First-principles data

trigonal LiTlMg$_{2}$Te$_{3}$ [P3m1] was studied in r²SCAN, where its E$_{form}$ equals -0.92 eV atom⁻¹.
orthorhombic Ga$_{2}$AsSeI [Pmn2$_{1}$] was studied in HSE06, where its calculated electronic band gap equals 1.56 eV.
Within r2SCAN+rVV10, triclinic K$_{2}$PdH$_{8}$F$_{12}$ [P$\bar{1}$] is found to have a net magnetization of 0.00 Bohr magnetons per atom.
Experimentally, KNbO3 (P4mm) has a volume of 12.98 Å³/atom (diffraction). Within HSE06, rhombohedral KNbO$_{3}$ [R$\bar{3}$] is found to have an average volume per atom of 15.2 Å³/atom.
rhombohedral Ba$_{2}$La$_{2}$N$_{3}$Br [R$\bar{3}$m] was studied in r2SCAN+rVV10, where its average volume per atom equals 22.8 Å³/atom.
Within r2SCAN+rVV10, monoclinic Rb$_{2}$ZrSnTe$_{4}$ [C2/c] is found to have a calculated electronic band gap of 1.45 eV.
Within r2SCAN, from the optical spectrum, trigonal Pt$_{3}$CdIn$_{5}$ [P3m1] is found to have an ω$_{p}$,intra of 7.06 eV.
Within r²SCAN, cubic Sc$_{2}$OsPt [Fm$\bar{3}$m] is found to have an average volume per atom of 16.9 Å³/atom.
tetragonal RbHf$_{2}$N$_{3}$ [I4/mmm] was studied in HSE06, where its calculated lowest direct bandgap equals 2.42 eV and its calculated density equals 8.60 g cm⁻³.
hexagonal Ba$_{3}$IrN$_{3}$ [P6$_{3}$/m] was studied in r2SCAN+rVV10, where its calculated electronic band gap equals 0.00 eV.
Tl2SrF4 [I4/mmm] was studied in HSE06, where its calculated lowest direct bandgap equals 5.12 eV, its calculated density equals 6.14 g cm⁻³ and its decomposition energy ΔE$_{d}$ (compound minus competing phases) equals 1 meV per atom.
trigonal Sn$_{2}$(BO$_{3}$)Br [P321] (gap: HSE06, wavelength: 589, thickness: 500) was studied in r2SCAN+rVV10, where its calculated E$_{P}$ at the smallest direct gap equals 1.53 eV.
In experiments on PbBr2 (Pnma), the refractive index is 2.53 (white light). cubic PbBr$_{2}$ [Fm$\bar{3}$m] was studied in r2SCAN, of the electrons alone, where its refractive index anisotropy (Δn) equals 0.000 and its n equals 2.265.
Within PBEsol, hexagonal SrPdP [P$\bar{6}$m2] is found to have a calculated density of 5.81 g cm⁻³ and a Fermi-level density of states of 0.43 per eV per atom.
rhombohedral La$_{2}$CI$_{2}$ [R$\bar{3}$m] was studied in r2SCAN+D4 (remark: without LO-TO splitting), where its highest phonon wavenumber at q = 0 (without LO–TO splitting) equals 420 cm⁻¹.
In the lab, KZn2BO3Cl2 (R32) shows an optical gap of 6.42 eV (UV absorption edge). KZn2BO3Cl2 [#155] was studied in HSE06, where its calculated electronic band gap equals 5.59 eV.
Within r²SCAN, orthorhombic Mg$_{2}$PCl [Pmc2$_{1}$] is found to have an average volume per atom of 24.5 Å³/atom.
Experimentally, Ti3Sb (Pm-3n) has a volume of 17.76 Å³/atom (diffraction). A15 Ti$_{3}$Sb was studied in LDA, where its average volume per atom equals 16.6 Å³/atom.
rhombohedral BiZnF$_{6}$ [R$\bar{3}$] was studied in r2SCAN+rVV10, where its average volume per atom equals 13.9 Å³/atom.
Within r²SCAN, monoclinic CaZr$_{2}$Se$_{4}$ [P2/m] is found to have a calculated density of 5.13 g cm⁻³, a decomposition energy ΔE$_{d}$ (compound minus competing phases) of 50 meV per atom, a cohesive energy per atom of 5.12 eV atom⁻¹ and a Fermi-level density of states of 0.42 per eV per atom.
Within r2SCAN+rVV10, for the best-conducting or the mean polarisation, Y6B7F6 [Amm2] is found to have a lowest plasmon resonance energy (max-conductivity or avg. polarization) of 1.97 eV.
As measured, YRu2Ge2 (I4/mmm) has a volume of 17.56 Å³/atom (diffraction). Within r²SCAN, tetragonal YRu$_{2}$Ge$_{2}$ [I4/mmm] is found to have an average volume per atom of 17.6 Å³/atom.
monoclinic ZrNF [P2$_{1}$/c] was studied in r2SCAN+rVV10, where its calculated density equals 5.47 g cm⁻³, its decomposition energy ΔE$_{d}$ (compound minus competing phases) equals -89 meV per atom and its cohesive energy per atom equals 6.78 eV atom⁻¹.
Within HSE06, trigonal In$_{2}$O$_{3}$ [P$\bar{3}$m1] is found to have a net magnetization of 0.00 Bohr magnetons per atom.